Task: estimate the r2SCAN meta-GGA result for alpha-AgGaO2 in R-3m.
Answer: E_f -1.42 eV per atom

Q: What does r2SCAN+SOC give for MoWS₂Se₂ in Cm, no. 8?
A: The theoretical minimum direct band gap is 1.420 eV.
When MoWS2Se2 (alloy, P63/mmc) is measured, the optical gap is 1.74 eV (nanostructure, UV-Vis absorbance).